First-principles data

* NaY2Hf4C2N5 [R-3m], (0001) surface: r²SCAN (remark: may be polar) surface energy 1.80 J/m²
* monoclinic TeSe4 [Cc]: HSE calculated band gap 1.26 eV; vs measured: Te0.2Se0.8 (alloy, P3121): band gap 1.53 eV (film, transmittance and reflectance)
* monoclinic CuMg4O5 [C2/m]: r2SCAN+U+rVV10 formation energy -2.56 eV per atom
* tetragonal Na5Mg3SbN [P4mm]: r²SCAN magnetic moment 0.02 μB per atom
* MoP [P-6m2], (10-10) surface: r²SCAN surface energy 2.29 J/m²
* YMgAu2 [Fm-3m], (110) surface: r²SCAN work function 3.44 eV
* tetragonal Hf2Ni2AlAs [I-42d]: r²SCAN bulk modulus 146 GPa
* trigonal KBaCu2Sb2 [P-3m1], (11-24) surface: r2SCAN+rVV10 surface energy 0.73 J/m²
* LuVNi2SnGe [P-4m2], temperature: 300: Boltzmann equation in PET-MAD, on a structure that the potential relaxed and DFT didn't mean lattice thermal conductivity at 300 K by the Boltzmann equation in a learned potential 8.40 W/(m K), lattice thermal conductivity in its best direction at 300 K by the Boltzmann equation in a learned potential 9.11 W/(m K), lattice thermal conductivity in its worst direction at 300 K by the Boltzmann equation in a learned potential 6.98 W/(m K), ratio of the best direction's lattice thermal conductivity to the worst's at 300 K by the Boltzmann equation in a learned potential 1.31, mean lattice thermal conductivity with one isotope of each element at 300 K by the Boltzmann equation in a learned potential 8.56 W/(m K), mean width of the phonons, as a share of their frequency, at 300 K by the Boltzmann equation in a learned potential 0.85 %
* rhombohedral Sc3Zr5N8 [R-3m]: LDA density 6.45 g/cm³, energy above competing phases 27 meV/atom, states at Fermi level 0.24 per eV per atom
* monoclinic arsenic selenide: r2SCAN+rVV10 volume 26.1 Å³ per atom; vs measured: volume 25.62 Å³/atom (diffraction)
* trigonal ZnAlSbTe [P3m1], wavelength: 248: HSE06 with independent particles, at long wavelengths long-wave refractive index by independent particles on HSE06's bands 2.84, long-wave birefringence by independent particles on HSE06's bands 0.064